Calculated properties

compound & symmetry & case & functional & remark & result & experiment \\
\hline
cubic intermetallic TaRhSn & F-43m, no. 216 & +3% equibiaxial strain in (001) & PET-MAD-S 1.6 (machine-learned potential) & - & strain energy 28.46 meV atom⁻¹; average in-plane stress (tensile positive) 7.716 GPa & - \\
tetragonal intermetallic HfIr & P4/mmm, no. 123 & - & GGA-PBEsol & without LO-TO splitting & ω_max(Γ) 140 cm^-1 & - \\
NbV3W2 & P3m1 & - & HSE & - & compression modulus 229 GPa & - \\
Ti3Mo2Pt & P4/mmm & at 2 GPa & HISS & - & theoretical electronic band gap 0.0 eV & - \\
orthorhombic GaNbO4 (gallium niobium oxide) & Pnc2, no. 30 & - & GGA-PBEsol & - & minimum optical phonon frequency ω_min at the Γ point (imaginary modes negative) 118.3 cm^-1; mean high-frequency relative permittivity 5.598; direction-averaged lattice contribution to the thermal conductivity at 300 K 4.978 W/mK; Tr(κL)/3 at 300 K with zero isotopic mass variance 4.987 W/mK; n_avg (long-wavelength limit, mean over directions) 2.366 & - \\
rhombohedral Ga3Al2AsSb4 & R3m, no. 160 & -0.8% uniaxial strain parallel to [0001] & GGA-PBEsol & without LO-TO splitting & ω_max(Γ) 329 cm^-1 & - \\
CaYGe2 & Amm2 & on the lattice of CaYSi2 & BEEF-vdW & - & theoretical electronic band gap 0.0 eV & - \\
CrC4 & P4/mnc & - & GGA-PBEsol & - & ΔEf 0.9 eV atom⁻¹ & - \\
cubic Mg3ZnO4 (magnesium zinc oxide) & P-43m, no. 215 & - & r²SCAN & - & a 4.555 Å; mass per unit volume 3.554 g/cm3; mean distance to the closest neighbouring atom 1.970 Å & - \\
orthorhombic GaInSb2Te6 & Imm2, no. 44 & - & HISS & - & cell volume per atom 30 Å^3/atom & - \\
tetragonal intermetallic WNi4 & I4/m, no. 87 & +1.2% uniaxial strain parallel to [110] & PET-OMAD-S (machine-learned potential) & - & cell volume per atom 11 Å^3/atom & unstrained WNi4 (I4/m): volume 11.67 Å³/atom (diffraction) \\
L12 NbRu3 & - & +2% uniaxial strain parallel to [001] & SCAN+rVV10 & - & cell volume per atom 14 Å^3/atom & - \\
tetragonal MgZn4Se2Te3 & I-4m2, no. 119 & -2.4% uniaxial strain parallel to [001] & MGGAC & - & theoretical minimum direct band gap 2.532 eV & - \\
monoclinic intermetallic RuAl3 & C2/c, no. 15 & - & HISS & - & theoretical electronic band gap 0.0 eV & - \\
Rb2KTeH & P4/mmm & +1% uniaxial strain along [100] & WC & - & theoretical electronic band gap 2.4 eV & - \\
hexagonal GaAl2N3 (gallium aluminum nitride) & P6_3mc, no. 186 & -0.5% equibiaxial strain in (0001) & HSE03 & - & theoretical minimum direct band gap 4.360 eV & GaAl2N3 (alloy, P63mc): band gap 4.87 eV (film, optical transmittance and reflectance) \\
ThCr2Si2-type BaRh2As2 & I4/mmm, no. 139 & - & HISS & - & average DOS within approximately ±0.2 eV of the Fermi level 0.377 states/eV per atom & - \\
CaTi2O4-type MgAl2O4 & - & - & r²SCAN & - & minimum optical phonon frequency ω_min at the Γ point (imaginary modes negative) 117.7 cm^-1; direction-averaged lattice contribution to the thermal conductivity at 300 K 15.39 W/mK; Tr(κL)/3 at 300 K with zero isotopic mass variance 15.57 W/mK & MgAl2O4 (spinel, Fd-3m): thermal conductivity 0.15 W/(cm K) (single crystal, 298 K) \\
tetragonal intermetallic Hf3In2Al & P4/mmm, no. 123 & - & r²SCAN & - & ΔEf -0.3 eV atom⁻¹ & - \\
orthorhombic Cs2H2FCl3 & Fmm2, no. 42 & +2.4% uniaxial strain parallel to [100] & PET-OMat-S (machine-learned potential) & - & strain energy 0.810 meV atom⁻¹; σ_uniaxial (tensile > 0) 0.384 GPa & - \\
tetragonal intermetallic CoMn8 & I4/mmm, no. 139 & at the lattice parameters of CoNi8 & GGA-PBEsol & - & mean distance to the closest neighbouring atom 2.425 Å; average distance from the Mn site to its 12 nearest neighbors 2.451 Å & - \\
cubic intermetallic VRu2Mg & Fm-3m, no. 225 & at p = 10 GPa & SCAN+rVV10 & - & average DOS within approximately ±0.2 eV of the Fermi level 0.761 states/eV per atom; ⟨vF⟩ 3.971 10⁵ m/s & - \\
rhombohedral Sr2FeCuO6 (strontium iron copper oxide) & R-3, no. 148 & at the lattice parameters of Sr2FeAuO6 & r²SCAN & doubtful & minimum optical phonon frequency ω_min at the Γ point (imaginary modes negative) 34.00 cm^-1 & - \\
B4AsP3 & P63mc & - & PET-MAD-S 1.6 (machine-learned potential) & - & compression modulus 161 GPa & - \\